{"compound": "VPtTe4", "space_group": "#12", "system": "ε_[001] = -2.25%, uniaxial", "method": "PBE+D3(BJ)", "lattice parameter a [angstrom]": 13.17, "b lattice parameter [angstrom]": 3.847, "unit cell dimension c [angstrom]": 6.711, "density [g cm⁻³]": 8.564, "⟨dNN⟩ [angstrom]": 2.689, "minimum first-shell distance around Te [angstrom]": 2.683}
{"compound": "HfTa3Si4", "space_group": "#51", "system": "at a pressure of 1.5 GPa", "method": "DFT (LDA)", "lattice parameter a [angstrom]": 3.542, "b lattice parameter [angstrom]": 7.516, "unit cell dimension c [angstrom]": 9.300, "density [g cm⁻³]": 11.18, "⟨dNN⟩ [angstrom]": 2.578, "minimum first-shell distance around Hf [angstrom]": 2.620}
{"compound": "CoC2N2S2", "system": "isolated sheet, +1.5% in-plane uniaxial strain perpendicular to the shortest lattice vector", "method": "DFT-PBE", "lattice parameter a [angstrom]": 3.642, "b lattice parameter [angstrom]": 10.42, "⟨dNN⟩ [angstrom]": 1.411, "thickness excluding van der Waals radii [angstrom]": 2.903, "minimum first-shell distance around N [angstrom]": 1.177, "first-shell N bond distance (max.) [angstrom]": 1.177}
{"compound": "CoAuCu2Sn4", "space_group": "P3m1", "system": "at 3 GPa", "method": "DFT-PBE", "lattice parameter a [angstrom]": 4.086, "unit cell dimension c [angstrom]": 10.53, "density [g cm⁻³]": 9.356, "⟨dNN⟩ [angstrom]": 2.604, "minimum first-shell distance around Co [angstrom]": 2.505, "first-shell Co bond distance (max.) [angstrom]": 2.684}
{"compound": "ordered LiTa0.5Nb0.5O3", "space_group": "#38", "system": "(100) in-plane biaxial strain of +3%", "method": "DFT-PBE", "lattice parameter a [angstrom]": 5.596, "b lattice parameter [angstrom]": 6.834, "unit cell dimension c [angstrom]": 7.862, "density [g cm⁻³]": 4.239, "⟨dNN⟩ [angstrom]": 1.923, "minimum first-shell distance around Li [angstrom]": 2.018}
{"compound": "La5YO9", "space_group": "Cm", "system": "-2.4% biaxial strain in the (010) plane", "method": "DFT-PBEsol", "lattice parameter a [angstrom]": 19.58, "b lattice parameter [angstrom]": 3.967, "unit cell dimension c [angstrom]": 5.849, "density [g cm⁻³]": 6.777, "⟨dNN⟩ [angstrom]": 2.334, "minimum first-shell distance around O [angstrom]": 2.206}
{"compound": "Ti3VO8", "space_group": "#8", "method": "DFT-PBE", "lattice parameter a [angstrom]": 10.41, "b lattice parameter [angstrom]": 3.818, "unit cell dimension c [angstrom]": 7.520, "density [g cm⁻³]": 3.853, "⟨dNN⟩ [angstrom]": 1.889, "conventional unit-cell parameter β [°]": 111.6}
{"compound": "Mn2NiZnAl4", "space_group": "#47", "system": "(001) in-plane biaxial strain of -1.5%", "method": "DFT-PBE", "lattice parameter a [angstrom]": 2.766, "b lattice parameter [angstrom]": 5.528, "unit cell dimension c [angstrom]": 6.948, "density [g cm⁻³]": 5.344, "⟨dNN⟩ [angstrom]": 2.592, "minimum first-shell distance around Mn [angstrom]": 2.569}
{"compound": "FeNiB2", "space_group": "#31", "method": "DFT-PBEsol", "lattice parameter a [angstrom]": 3.071, "b lattice parameter [angstrom]": 5.096, "unit cell dimension c [angstrom]": 3.931, "density [g cm⁻³]": 7.351, "⟨dNN⟩ [angstrom]": 1.959, "minimum first-shell distance around Ni [angstrom]": 2.108}
{"compound": "SiGe", "space_group": "I-4m2", "method": "DFT-PBEsol", "lattice parameter a [angstrom]": 4.930, "unit cell dimension c [angstrom]": 2.734, "density [g cm⁻³]": 5.033, "⟨dNN⟩ [angstrom]": 2.558, "shortest interatomic distance involving Si [angstrom]": 2.558}
{"compound": "M'-YTaO4", "space_group": "P2/c", "system": "+1.2% biaxial strain in the (001) plane", "observed": "YTaO4 (M' monoclinic, P2/c): density 7.55 g/cm³ (lightly doped phosphor); YTaO4 (P2/c): a = 5.109, c = 5.296 Å (powder, synchrotron X-ray diffraction, on the paper's own axes)", "method": "DFT-PBEsol", "lattice parameter a [angstrom]": 5.166, "b lattice parameter [angstrom]": 5.487, "unit cell dimension c [angstrom]": 5.246, "density [g cm⁻³]": 7.510, "⟨dNN⟩ [angstrom]": 1.982, "minimum first-shell distance around Y [angstrom]": 2.266}
{"compound": "TmCo4C4", "space_group": "#86", "method": "DFT-PBE", "lattice parameter a [angstrom]": 6.992, "unit cell dimension c [angstrom]": 3.589}
{"compound": "ordered W0.5Mo0.5SeTe", "space_group": "#187", "system": "ε_[1-100] = +2.25%, uniaxial", "method": "rVV10", "lattice parameter a [angstrom]": 3.523, "unit cell dimension c [angstrom]": 13.68, "density [g cm⁻³]": 7.937, "⟨dNN⟩ [angstrom]": 2.671, "minimum first-shell distance around W [angstrom]": 2.600, "first-shell W bond distance (max.) [angstrom]": 2.620}
{"compound": "Pt6TiSi2", "space_group": "#174", "method": "DFT (r2SCAN)", "lattice parameter a [angstrom]": 6.678, "unit cell dimension c [angstrom]": 3.495, "density [g cm⁻³]": 15.68, "⟨dNN⟩ [angstrom]": 2.489, "minimum first-shell distance around Ti [angstrom]": 2.491, "first-shell Ti bond distance (max.) [angstrom]": 2.719}
{"compound": "ordered W0.5Mo0.5S2", "space_group": "#187", "system": "ε_[0001] = +0.5%, uniaxial", "method": "r2SCAN+D3(BJ)", "lattice parameter a [angstrom]": 3.168, "unit cell dimension c [angstrom]": 12.42, "density [g cm⁻³]": 6.275, "⟨dNN⟩ [angstrom]": 2.403, "minimum first-shell distance around S [angstrom]": 2.401, "first-shell S bond distance (max.) [angstrom]": 2.405}
{"compound": "Mn2AlP2", "space_group": "Cmmm", "method": "DFT-PBE", "remark": "doubtful", "lattice parameter a [angstrom]": 3.734, "b lattice parameter [angstrom]": 15.71}
{"compound": "BaSrHf2O6", "space_group": "P4/mmm", "system": "at 9 GPa", "method": "DFT (r2SCAN)", "lattice parameter a [angstrom]": 4.072, "unit cell dimension c [angstrom]": 8.143, "density [g cm⁻³]": 8.339, "⟨dNN⟩ [angstrom]": 2.196, "minimum first-shell distance around Hf [angstrom]": 2.011, "first-shell Hf bond distance (max.) [angstrom]": 2.061}
{"compound": "ordered Ga0.6Al0.4As0.6Sb0.4", "space_group": "#119", "system": "at a pressure of 1.5 GPa", "method": "DFT-PBE", "lattice parameter a [angstrom]": 4.168, "unit cell dimension c [angstrom]": 29.37, "density [g cm⁻³]": 4.761, "⟨dNN⟩ [angstrom]": 2.525, "minimum first-shell distance around Sb [angstrom]": 2.624, "first-shell Sb bond distance (max.) [angstrom]": 2.631}
{"compound": "NiAu", "space_group": "P4/mmm", "system": "spins ferromagnetic", "method": "DFT-PBE", "remark": "doubtful", "lattice parameter a [angstrom]": 2.931, "unit cell dimension c [angstrom]": 3.343}
{"compound": "Sc3In2Ga3", "space_group": "#187", "system": "ε_[0001] = -1%, uniaxial", "method": "DFT (LDA)", "lattice parameter a [angstrom]": 6.328, "unit cell dimension c [angstrom]": 4.534, "density [g cm⁻³]": 6.057, "⟨dNN⟩ [angstrom]": 2.866, "minimum first-shell distance around In [angstrom]": 2.931, "first-shell In bond distance (max.) [angstrom]": 3.171}
{"compound": "ThCr2Si2-type LaCo2P2", "space_group": "#139", "system": "(110) in-plane biaxial strain of +2%", "observed": "unstrained LaCo2P2 (I4/mmm): a = 3.815, c = 11.04 Å", "method": "DFT-PBEsol", "lattice parameter a [angstrom]": 3.685, "unit cell dimension c [angstrom]": 11.60, "density [g cm⁻³]": 6.723, "⟨dNN⟩ [angstrom]": 2.371, "minimum first-shell distance around P [angstrom]": 2.195, "first-shell P bond distance (max.) [angstrom]": 2.195}
{"compound": "NaAgO", "space_group": "I4/mmm", "system": "+2% uniaxial strain along [001]", "observed": "unstrained NaAgO (I4/mmm): a = 9.52, c = 4.617 Å", "method": "DFT-PBE", "lattice parameter a [angstrom]": 9.524, "unit cell dimension c [angstrom]": 4.787, "density [g cm⁻³]": 4.493, "⟨dNN⟩ [angstrom]": 2.181, "minimum first-shell distance around Na [angstrom]": 2.383, "first-shell Na bond distance (max.) [angstrom]": 2.410}
{"compound": "NbVW2", "space_group": "#10", "method": "DFT-PBE", "lattice parameter a [angstrom]": 2.756, "b lattice parameter [angstrom]": 4.467, "unit cell dimension c [angstrom]": 5.242, "density [g cm⁻³]": 13.35, "⟨dNN⟩ [angstrom]": 2.717, "conventional unit-cell parameter β [°]": 99.75}
{"compound": "BaPbSn2O6", "space_group": "#123", "system": "at a pressure of 10 GPa", "method": "DFT-PBEsol", "lattice parameter a [angstrom]": 4.031, "unit cell dimension c [angstrom]": 8.053, "density [g cm⁻³]": 8.604, "⟨dNN⟩ [angstrom]": 2.176, "minimum first-shell distance around Pb [angstrom]": 2.832, "first-shell Pb bond distance (max.) [angstrom]": 2.850}